Computed values

Within r²SCAN+rVV10, CeTi2O6 (C2/m) is found to have a volume per atom of 12.3 Å³/atom. In the lab, CeTi2O6 (C2/c) shows a volume of 12.28 Å³/atom (diffraction).
Within r2SCAN meta-GGA, KNa2LaPd6B2 (P6/mmm) (face: (0 0 1)) is found to have an area-weighted mean surface energy from the Wulff construction of 0.63 J m⁻², a dominant facet family's share of the equilibrium crystal shape (ECS) area of 51 %, a Wulff shape flatness of 2.12, a crystal elongation from the Wulff construction of 1, a Wadell sphericity of the Wulff polyhedron of 0.83 and an energy of formation for a particle 5 nanometres in size of -0.308 eV atom⁻¹.
Within r2SCAN meta-GGA, Sc14Hf15N30 (P-3m1) is found to have a volume per atom of 11.7 Å³/atom.
Within r²SCAN, against HSE06's band edges, Cu at an interstitial site in Al2 Lu1 O6 Y1 (P21/m, monoclinic) is found to have a donor transition level below the conduction band minimum of 1.80 eV, a min(E_T − E_V, E_C − E_T) for the deepest defect level of 2.02 eV and a defect acceptor level above the valence band edge of 6.09 eV.